Simulation summary

According to HSE06@PBE, In2AlP2As (Cm, no. 8) has a theoretical Eg of 1.39 eV.
According to DFT (r2SCAN), a (001)-oriented surface of Fe2Si (I4/mmm, no. 139) (8.8 Å film) has a theoretical Eg of 0.00 eV.
According to hybrid DFT (HSE06), SnGeSb2TeSe4 (Cm) has a theoretical Eg of 0.18 eV.
At the DFT-PBE level, a (010)-oriented surface of VW2N3 (Amm2, no. 38) (4.3 Å film) shows a theoretical Eg of 0.00 eV.
According to HSE06@PBE, a (001)-oriented surface of rock-salt CaSe (Fm-3m, no. 225) (5.9 Å film) has a theoretical Eg of 3.66 eV. Experimentally, bulk CaSe (Fm-3m) has a band gap of 3.85 eV.
According to revPBE, a (11-20)-oriented surface of CaGa2 (P63/mmc, no. 194) (9.0 Å film) has a theoretical Eg of 0.00 eV.
At the DFT-PBEsol level, a (0001)-oriented surface of InGaO3 (R-3, no. 148) (14.3 Å film) shows a theoretical Eg of 1.50 eV. In the lab, bulk InGaO3 (β-Ga2O3 type, C2/m) shows a band gap of 3.3 eV (approximate).
At the HSE06@PBE level, SrCa2AsBr3 (P4/mmm, no. 123) shows a theoretical Eg of 2.34 eV.